First-principles data

Compound & Symmetry & experimental value & Method & Remark & Mean atomic volume [A^3/atom] \\
\hline
Mg2Hg2PbGe3As8 & C2 & - & r2SCAN & - & 26 \\
MnCr2WO8 & Cmmm & - & PET-OMat-S (machine-learned potential) & not the ground state & 11 \\
Ag$_2$GeS$_3$ & Cc & Ag2GeS3 (Cmc21): volume 22.06 Å³/atom (diffraction) & r2SCAN & - & 22 \\
Ba3HfTiMnO9 & P3m1 & - & PET-OMat-S (machine-learned potential) & - & 13 \\
intermetallic Fe$_3$Co$_2$Ni & P3m1 & - & r2SCAN & not the ground state; doubtful & 11 \\
D019 Co3Pt & P63/mmc & - & r2SCAN & - & 12 \\
RuCo2CuAl4 & I4/mmm & - & PBEsol & - & 12 \\
Ca$_3$STe$_2$ & P6$_3$/mmc & - & PET-OMat-S (machine-learned potential) & - & 30 \\
Nb3WS8 & R-3m & - & rev-vdW-DF2 & - & 19 \\
intermetallic TaRuCuPt$_3$ & R3m & - & r2SCAN & - & 15 \\
intermetallic Be$_2$Zr & P6/mmm & - & r2SCAN+D3(BJ) & - & 13 \\
scandium zinc silicide (Sc$_3$Zn$_4$Si$_2$) & P$\bar{6}$2m & - & r2SCAN & - & 16 \\